Simulation summary

[HSE06] BaS2O7 (Imm2): E_form = -1.79 eV atom⁻¹
[r²SCAN] Sc2OsCu (Fm-3m): ρ = 8.61 g/cm^3, cohesive energy = 5.44 eV atom⁻¹, electronic density of states at the Fermi level N(EF) = 0.58 per eV per atom
[r2SCAN+rVV10] RbAuO (Pnma): net spin moment = 0.00 Bohr magnetons per atom
[r²SCAN] CaRu3B2 (P6/mmm): ρ = 7.66 g/cm^3, formation energy with respect to competing phases = 59 meV atom⁻¹, cohesive energy = 5.84 eV atom⁻¹, electronic density of states at the Fermi level N(EF) = 0.68 per eV per atom
[r²SCAN] UAsTe (I4/mmm) (remark: the magnetic order is undecided): net spin moment = 0.80 Bohr magnetons per atom [expt.: saturation moment per atom = 0.43 μB (magnetization)]
[r²SCAN] zinc-blende germanium carbide: net spin moment = 0.00 Bohr magnetons per atom
[r2SCAN+rVV10] BaAg2S2 (P-3m1): calculated smallest direct band-gap energy Eg,dir = 1.35 eV
[r2SCAN+U] KNiO2 (C2/m) (remark: the magnetic order is undecided): highest magnetic moment on any atom = 0.83 Bohr magnetons, saturation magnetization = 0.17 T, ferromagnetic stabilization energy relative to the lowest competing magnetic order = -0.2 meV per magnetic atom
[r²SCAN] BaMgTl (P63/mmc): cell volume per atom = 34.4 Å^3/atom
[HSE06] K2Bi2SnSe6 (P-31m): calculated band-gap energy = 1.31 eV
[r2SCAN+rVV10] tantalum dioxyfluoride (Pc): E_form = -3.17 eV atom⁻¹
[PBEsol] CaRuGe (P4/nmm): isochoric thermal pressure coefficient γV at 300 K calculated with PBEsol = 1.76 MPa/K
[r2SCAN+U+rVV10] CoVCl6 (R-3) (remark: the magnetic order is undecided): net spin moment = 0.00 Bohr magnetons per atom
[r2SCAN+rVV10] Mn(NH3)S (P-1): ferromagnetic stabilization energy relative to the lowest competing magnetic order = -239 meV per magnetic atom
[r²SCAN] NaAgOs2O6 (C2/c): highest magnetic moment on any atom = 1.12 Bohr magnetons, saturation magnetization = 0.00 T, magnitude of the spin polarization at the Fermi level = 0.0 %
[r2SCAN+rVV10] TaCCl (Pmmn), nonmagnetic calculation: ρ = 6.92 g/cm^3, cohesive energy = 6.58 eV atom⁻¹, electronic density of states at the Fermi level N(EF) = 0.001 per eV per atom